Simulation summary

Compound, Symmetry, System, Functional, Calculated band gap [eV], expt.
CuAu-ordered Ga₀.₅Al₀.₅N, P-4m2, -2% biaxial strain in the (001) plane, HSE06@PBE, 4.06, -
ordered Hf₀.₂₅Ti₀.₇₅O₂, P2, -1% uniaxial strain along [001], GFN1-xTB (tight binding), 1.82, -
NaCO₂, P2₁/c, -1% uniaxial strain along [010], HSE06@PBE, 5.28, -
TaNbN, Cm, +3% biaxial strain in the (001) plane, LAK, 0.00, -
ordered Ba₀.₅Ca₀.₅CuO₂, Amm2, -, PBEsol+D3(BJ), 0.00, -
TiSnS4, P-3m1, -, LDA, 0.16, -
MnCr₂O₄ (manganese(II) chromite), Fd-3m, -, HSE06, 3.71, "band gap = 2.5 eV (single crystal, 10 K, optical conductivity onset from reflectivity)"
Li₂SeO, P6₃mc, -, r²SCAN, 0.00, -